1. B5N2P2As (I-4m2), at 2.5 GPa: r2SCAN+rVV10 atomic volume 9.5 Å^3/atom
2. HfSiP2 (Pm): r²SCAN atomic volume 16.5 Å^3/atom
3. AuSrAs (P6_3/mmc, No. 194): r²SCAN atomic volume 24.9 Å^3/atom
4. Ti2RuAl5 (Cmmm): PET-MAD-S 1.6 (machine-learned potential) atomic volume 15.0 Å^3/atom
5. CdSe (R3m, No. 160): r²SCAN atomic volume 28.9 Å^3/atom [observed: CdSe (P63mc): volume 28.05 Å³/atom (diffraction)]
6. Ga2Y (P6/mmm, No. 191): PBEsol atomic volume 20.2 Å^3/atom [observed: volume 21.10 Å³/atom (diffraction)]
7. IrCdRbBr4Cl2 (C2, No. 5): HSE06 atomic volume 33.5 Å^3/atom
8. ScRuNiSn (F-43m): PET-OMat-S (machine-learned potential) atomic volume 16.0 Å^3/atom
9. NbLu2KO6 (C2/m, No. 12): PBEsol atomic volume 13.2 Å^3/atom
10. L12 Cu3Fe: HSE06 (remark: not the ground state) atomic volume 12.5 Å^3/atom
11. Cd3Pt (Pmmm, No. 47): HISS atomic volume 18.8 Å^3/atom
12. Cd2MgS3 (P3m1, No. 156), -2% biaxial strain in the (0001) plane: PBEsol atomic volume 23.5 Å^3/atom
13. TiHfSe2Te2 (P-3m1, No. 164): HSE06+D3(BJ) atomic volume 23.7 Å^3/atom
14. MnP-type NiSi (Pnma, No. 62), -2% uniaxial strain along [001]: HSE06 atomic volume 11.7 Å^3/atom [observed: unstrained NiSi (Pnma): volume 12.09 Å³/atom (diffraction)]
15. TaGaSr2O6 (I4/m, No. 87): PET-OMAD-S (machine-learned potential) atomic volume 12.2 Å^3/atom [observed: volume 12.27 Å³/atom (298 K, diffraction)]
16. Mn2N (P6_3/mmc, No. 194), at 6 GPa: LDA atomic volume 8.1 Å^3/atom
17. MgGePAs (I2_12_12_1, No. 24): PBEsol atomic volume 23.2 Å^3/atom
18. Ti4CdZnO10 (Amm2, No. 38): PBEsol atomic volume 13.8 Å^3/atom
19. CuAgSb (F-43m, No. 216): LDA atomic volume 18.6 Å^3/atom
20. Au2NiSc3 (P4/mmm, No. 123): PBEsol atomic volume 17.7 Å^3/atom
21. PbSnCd2Ge2P2As2 (P1, No. 1): LDA atomic volume 23.2 Å^3/atom
22. orthorhombic CsPbBr3 (Pnma), +1.6% uniaxial strain along [001]: LDA atomic volume 34.4 Å^3/atom [observed: unstrained CsPbBr3 (Pnma): volume 39.66 Å³/atom (293 K, diffraction)]
23. Sn6Si3Ge (R3m, No. 160), at 3 GPa: r²SCAN atomic volume 27.7 Å^3/atom
24. AlIn4PAs4 (R3m, No. 160), -1% uniaxial strain along [11-20]: PBEsol atomic volume 26.4 Å^3/atom
25. InPt2Mg (I4/mmm, No. 139), +3% biaxial strain in the (001) plane: LDA atomic volume 16.2 Å^3/atom
26. Pb2Ge3C (Cm, No. 8), at 6 GPa: PBEsol atomic volume 21.9 Å^3/atom
27. Zn4SrBa (Immm, No. 71): SG4 atomic volume 25.6 Å^3/atom
28. TiTa2Si3C6 (P3m1, No. 156): HSE06 atomic volume 12.0 Å^3/atom
29. BeSe2 (C2/m, No. 12): SCAN+rVV10 atomic volume 18.8 Å^3/atom
30. CdPb2S3 (Immm, No. 71), +1.5% biaxial strain in the (001) plane: HSE06 atomic volume 24.9 Å^3/atom
31. AlCuRu2 (Pmmm, No. 47): MACE-MPA-0 (machine-learned potential) atomic volume 13.3 Å^3/atom
32. BeHg2Se3 (Cmc21): r²SCAN atomic volume 24.5 Å^3/atom